compound  space group  system  method  remark  result  expt.
LiF·2H2O  I-42d  -  r2SCAN+rVV10  -  total magnetic moment per atom 0.00 μB per atom  -
Ba2HfNbO6  Fm-3m  -  DFT (r2SCAN)  the magnetic order is undecided  maximum local moment m_max 0.18 μB; magnetic polarization J 0.00 T; absolute spin polarisation at the Fermi level 0.0 %; ferromagnetic stabilization energy relative to the lowest competing magnetic order -1 meV per magnetic atom  -
Sc2Rh  I4/mmm, #139  -  DFT-PBE  -  crystal density 5.29 g/cc; cohesive energy per atom 5.27 eV per atom; electronic DOS g(EF) 1.04 per eV per atom  -
MnF3  C2/c, #15  -  r2SCAN+U  -  crystal density 3.66 g/cc; formation energy with respect to competing phases -82 meV per atom  density = 3.701 g/cm³ (monoclinic, VF3 type, powder, 291 K, X-ray diffraction)
K2Li3MnS4  Ibam, #72  -  DFT (r2SCAN)  -  calculated bandgap 0.00 eV  -
HfMoO5  P21/c, #14  -  DFT (r2SCAN)  -  crystal density 6.75 g/cc; formation energy with respect to competing phases 47 meV per atom; cohesive energy per atom 6.51 eV per atom  -
SiS2  P3121, #152  -  r2SCAN+rVV10  -  total magnetic moment per atom 0.00 μB per atom  -
AgMoO2F4  C2/m, #12  -  r2SCAN+U  -  crystal density 4.27 g/cc  -
Lu5IrPb2  Ima2, #46  -  DFT (r2SCAN)  -  cell volume per atom 25.7 A^3/atom  -
Rb2MgPdF6  I4/mmm, #139  -  hybrid DFT (HSE06)  -  calculated minimum direct band gap 3.54 eV  -
Ni3O4  C2/m, #12  -  DFT (r2SCAN)  -  crystal density 5.73 g/cc; cohesive energy per atom 4.58 eV per atom; electronic DOS g(EF) 0.426 per eV per atom  -
NbTeI3  P2/c, #13  -  r2SCAN+rVV10  -  calculated bandgap 0.66 eV  -
HfOsIrSn  F-43m, #216  -  DFT-PBE  -  E_form -0.29 eV per atom  -
Rb3Fe2Cl8  Amm2, #38  -  r2SCAN+U+rVV10  the magnetic order is undecided  total magnetic moment per atom 0.08 μB per atom  -
KPdAlCl6  P21/m, #11  -  r2SCAN+rVV10  -  total magnetic moment per atom 0.00 μB per atom  -
NaCuO2  C2/m, #12  -  hybrid DFT (HSE06)  -  cell volume per atom 11.6 A^3/atom  volume = 11.45 Å³/atom (diffraction)
NH4WCl4  C2, #5  -  r2SCAN+rVV10  -  cell volume per atom 15.6 A^3/atom  -
SmMgIn  P-62m, #189  -  DFT (r2SCAN)  -  crystal density 6.07 g/cc; formation energy with respect to competing phases -97 meV per atom; electronic DOS g(EF) 0.13 per eV per atom  -
BaZn2  Imma, #74  -  DFT-PBEsol  -  crystal density 6.08 g/cc; electronic DOS g(EF) 0.58 per eV per atom  -
KSi2As3  C2/m, #12  -  DFT (r2SCAN)  -  E_form -0.31 eV per atom  -
Na8La2O7  R-3m, #166  -  DFT (r2SCAN)  -  cell volume per atom 14.7 A^3/atom  -
Rb2Te2  Immm, #71  -  r2SCAN+rVV10  -  cell volume per atom 45.6 A^3/atom  -
K2Si2O5  Cccm  -  hybrid DFT (HSE06)  -  calculated bandgap 6.04 eV  -
Cr2ReSi6  I4/mmm  -  DFT (r2SCAN)  -  cell volume per atom 12.1 A^3/atom  -
Sr4FeO5  Cmcm, #63  -  r2SCAN+U  -  cell volume per atom 16.4 A^3/atom  -
Ti3Sn  Cmcm, #63  no spin  DFT-PBE  -  crystal density 6.04 g/cc; cohesive energy per atom 5.05 eV per atom; electronic DOS g(EF) 0.94 per eV per atom  Ti3Sn (P63/mmc): density = 6 g/cm³
Rb2CuSb  Cmcm, #63  -  hybrid DFT (HSE06)  -  calculated minimum direct band gap 1.91 eV  -
Cs2LiLuBi2  P-4m2, #115  -  DFT (r2SCAN)  -  cell volume per atom 39.8 A^3/atom  -
Sr2MnPtO6  I4/m, #87  -  DFT-PBE  -  cell volume per atom 12.1 A^3/atom  -
Na2MnF5  P-1, #2  -  r2SCAN+U+rVV10  -  E_form -2.88 eV per atom  -
LiY4RhSi4  P21/m  -  DFT (r2SCAN)  -  total magnetic moment per atom 0.07 μB per atom  -
Cu2Zn2Al4Te9  P1, #1  -  hybrid DFT (HSE06)  -  calculated minimum direct band gap 2.29 eV  -